rammelsbergite (nickel diarsenide) (space group Pnnm), (001)-plane biaxial strain: +0.8% by r²SCAN => mean atomic volume 16.4 Å³ per atom; vs observed: unstrained NiAs2 (Pnnm): volume = 16.29 Å³/atom (diffraction)